Calculated properties

formula	space group	case	functional	remark	result	experiment
Mg4GeSiO8	P3m1	-	PBE	-	E_f -2.54 eV per atom	-
Zn3MgO4	P-43m	-3% uniaxial deformation along [001]	PBE	-	average volume per atom 12.3 Å³ per atom	-
rock-salt ZrN	Fm-3m	biaxial ε_∥ = -1%, (001) plane	PET-MAD-S 1.6 (machine-learned potential)	-	average volume per atom 12.0 Å³ per atom	unstrained ZrN (Fm-3m): volume = 11.99 Å³/atom (diffraction)
K2BiCPO7	P21/m	-	PET-MAD-S 1.6 (machine-learned potential)	-	average volume per atom 17.1 Å³ per atom	-
Zn2Ca	P63/mmc	-	PBE	-	density of states within about 0.4 eV of the Fermi energy 0.486 states/eV per atom	-
W4S3Se5	P3m1	P3m1 atomic arrangement with 25% mixed pairs	PBE+D3(BJ)	-	relative energy vs. the P3m1 ordering with 30% heteroatomic pairs 3.297 meV per atom	-
C15 Fe2Lu	-	(001)-layered antiferromagnetic order	PBE	-	density of states within about 0.2 eV of the Fermi energy 1.684 states/eV per atom; highest spin moment of any atom 1.322 μB; energy relative to the ferromagnetically initialized state 164.8 meV per Fe atom	Fe2Lu (Fd-3m): ordered moment = 1.7 μB (for Fe, by neutron diffraction)
Al2Sc3Y2N7	Imm2	-	PET-MAD-S 1.6+D3(BJ) (machine-learned potential)	-	average volume per atom 11.4 Å³ per atom	-
FeNi2Co	I-4m2	-	EAM (force field)	-	incompressibility 160 GPa	-
Cr3Nb2Mo3N8	Pm	-	MACE-MPA-0 (machine-learned potential)	not the ground state; doubtful: it relaxed to a cell whose proportions differ from the given one's by over 8%; without LO-TO splitting	maximum zone-center phonon frequency (no LO-TO splitting) 574 cm^-1	-
antiperovskite Co3MgC	-	-	PBEsol	-	net spin moment 0.20 μB/atom	-
VTa3S10	P-4	-	PBEsol	-	computed bandgap 0.35 eV	-
Zn4Mg3O7	R3m	-	rigid-ion Morse (force field)	-	C44 29.67 GPa; isotropic Poisson ratio (VRH) 0.385; polycrystalline longitudinal elastic wave velocity v_l 6.403 km/s; transverse elastic wave velocity in the polycrystal 2.769 km/s; Debye temperature from elastic constants 408.6 K	-
BiSb3Se3Te3	-	ultrathin sheet, uniaxial strain ε_yy = +3%, y in-plane and ⊥ shortest lattice vector	HSE06@PBE	doubtful	electron affinity (EA) 4.64 eV	-
NaBBr4	Cmcm	-	PBEsol	-	conduction-band effective mass 0.38 m0	-
NbTaAgLiO6	R3	-	PW91	doubtful	hole conductivity effective mass (directional harmonic mean) 1.947 m0	-